cubic Sr2ZrSnO6 (Fm-3m, no. 225)
functional: PBE
volume: 14 Å³/atom

tetragonal ordered Ga0.25Al0.75Sb (P-4m2, no. 115), at p = 8 GPa
functional: LDA
hole mass (harmonic mean over directions): 0.182 m_e

RuCoNi2Si8 (P2/m), at 5 GPa
functional: PET-OMat-S (machine-learned potential)
volume: 13 Å³/atom

PbFCl-type BiOBr, +1.5% uniaxial deformation along [100], cell otherwise fixed
functional: r2SCAN+D3(BJ)
energy relative to the unstrained cell: 1.594 meV/atom
uniaxial stress, positive in tension: 1.820 GPa

trigonal SnMoSe4 (P-3m1, no. 164)
functional: PBE+D3(BJ)
lattice constant a: 3.506 Å
lattice constant c: 24.84 Å
density: 6.663 g/cm³
mean distance to the nearest neighbour: 2.646 Å

Sn4SSe3 (Pm), +2% uniaxial strain along [001]
functional: HSEsol
calculated smallest direct gap: 1.213 eV
measured: unstrained Sn4SSe3 (alloy, Pnma): band gap = 0.94 eV (300 K)

rhombohedral MoIr (R-3m, no. 166)
functional: PBE
energy of formation: -0.1 eV/atom

wolframite-type ScTaO4
functional: PBEsol
lattice constant a: 4.797 Å
lattice constant b: 5.671 Å
lattice constant c: 5.097 Å
density: 6.946 g/cm³
mean distance to the nearest neighbour: 1.954 Å
β of the conventional cell: 91.42 °

trigonal Ag2F (P-3m1, no. 164)
functional: PBE+SOC
calculated band gap: 0.0 eV
measured: band gap = 0 eV (a metal, no gap)

monoclinic InGa3Al2P6 (Cm, no. 8), under biaxial strain of +2.4% in the (100) plane
functional: PBE
longest distance from Al to its first shell of neighbours: 2.451 Å
strain normal to the (100) plane: -1.080 %

cotunnite-type CaF2
functional: PBE
volume: 13 Å³/atom
measured: CaF2 (Fm-3m): volume = 13.59 Å³/atom (diffraction)

rhombohedral ZrTa4W3C8 (R3m, no. 160), (0001) biaxial strain, ε_∥ = -2.4%, ε_⊥ = 0
functional: PBEsol
mean distance to the nearest neighbour: 2.165 Å
shortest distance from W to its first shell of neighbours: 2.135 Å
longest distance from W to its first shell of neighbours: 2.178 Å

FePd (R-3m)
functional: EAM (force field)
shear modulus (Hill average): 52.84 GPa
Young's modulus (Hill average): 143.8 GPa
elastic constant C11: 269.6 GPa
elastic constant C12: 135.7 GPa
elastic constant C13: 113.7 GPa
elastic constant C33: 282.3 GPa

LuTaO4 (P-4m2)
functional: LDA
lowest optical phonon at the zone centre (negative if imaginary): -144.5 cm⁻¹

monoclinic Na5AgF6 (P2/m, no. 10), +2.4% uniaxial strain parallel to [100]
functional: LDA
calculated smallest direct gap: 2.243 eV

monoclinic H2CdGeO4 (Pm, no. 6), under biaxial strain of +1% in the (001) plane
functional: PBEsol
mean electron mass: 0.25 m_e

rhombohedral EuZnSe2 (R-3m, no. 166)
functional: LDA (VWN)
net moment: 1.7 μB/atom

tetragonal ScSn2 (I41/amd, no. 141)
functional: PBE
density: 6.544 g/cm³
mean distance to the nearest neighbour: 3.028 Å
lattice constant a: 4.283 Å
lattice constant c: 31.25 Å
mean distance from the Sn site to its 12 nearest neighbours: 3.270 Å
measured: a = 4.233, c = 31.039 Å (293 K)

InGaS2 (R3m)
functional: GW (G0W0 from PBE)
calculated band gap: 1.9 eV

cubic Pt (Fm-3m, no. 225)
functional: PBEsol
density of states within about 0.2 eV of the Fermi level: 1.786 states/eV per atom
mean Fermi velocity: 4.309 10⁵ m/s
shear modulus (Hill average): 66.99 GPa
Young's modulus (Hill average): 186.7 GPa
elastic constant C11: 360.9 GPa
elastic constant C12: 255.8 GPa
measured: shear modulus = 60.8 GPa (293 K), Young's modulus = 172 GPa (293 K), C11 = 347 GPa (fcc), C12 = 251 GPa (fcc)

hexagonal GeSb4Te7 (P-3m1), -0.5% uniaxial strain along [0001]
functional: LDA
energy relative to the unstrained cell: 0.104 meV/atom
uniaxial stress, positive in tension: -0.217 GPa

V2O5 (Pmm2), on the lattice of Ta2O5
functional: PBE
remark: doubtful: a control may not isolate what it is meant to, or may not be quite as described
density of states within about 0.4 eV of the Fermi level: 0.253 states/eV per atom

GeCP2H5I3 (Amm2)
functional: r2SCAN
density: 2.854 g/cm³
mean distance to the nearest neighbour: 1.784 Å
lattice constant a: 7.164 Å
lattice constant b: 8.276 Å
mean distance from the Ge site to its 2 nearest neighbours: 2.667 Å

cubic GeC7 (P-43m, no. 215), (001) biaxial strain, ε_∥ = +1%, ε_⊥ = 0
functional: r2SCAN
mean electron mass: 0.41 m_e

rhombohedral ordered Sn0.5Si0.5O2 (R-3m, no. 166), at p = 2 GPa
functional: r2SCAN
calculated band gap: 3.7 eV

trigonal MgCdHgTe3 (P3m1, no. 156)
functional: PBEsol+D3(BJ)
energy of formation: -0.4 eV/atom

BiNbBr8 (C2/m), -0.75% biaxial strain in the (001) plane
functional: PBE+D3(BJ)
longest distance from Bi to its first shell of neighbours: 2.901 Å
strain normal to the (001) plane: 0.514 %

monoclinic Sr2RuNbO6 (C2/m, no. 12), (001) biaxial strain, ε_∥ = +1.6%, ε_⊥ = 0
functional: PBEsol
net moment: 0.1 μB/atom

hexagonal La2Ru2I (P63/mmc, no. 194)
functional: PET-OMat-S (machine-learned potential)
volume: 29 Å³/atom

hexagonal ordered Ge0.75Si0.25 (P63mc, no. 186)
functional: rSCAN
calculated band gap: 0.6 eV

tetragonal NaYSn2O6 (P4/mmm, no. 123)
functional: PBEsol
energy of formation: -2.1 eV/atom

tetragonal Th3Al2 (P4/mbm, no. 127), (001) biaxial strain, ε_∥ = +3%, ε_⊥ = 0
functional: PBEsol
density of states within about 0.2 eV of the Fermi level: 1.210 states/eV per atom
energy relative to the unstrained cell: 25.27 meV/atom
mean in-plane stress, positive in tension: 4.795 GPa